Computed values

Experimentally, GaTe0.5Se0.5 (alloy, monoclinic, C2/m) has a band gap of 1.8 eV (nanostructure, photoluminescence). Calculations on a 2D slab of Ga<sub>2</sub>TeSe (R3m, No. 160) (3 layers thick) with HSE06@PBE yield a calculated direct gap E<sub>g</sub>,dir of 1.188 eV. With vdW-DF-C09, we obtain for a neutral Pd<sub>Ge</sub> center in Ti<sub>4</sub>PdPt<sub>3</sub>Ge<sub>4</sub> (P-43m, No. 215) (24-atom supercell, referenced to the pure elements) (remark: doubtful: it includes the strain energy of another functional's geometry) a formation enthalpy of 2.51 eV.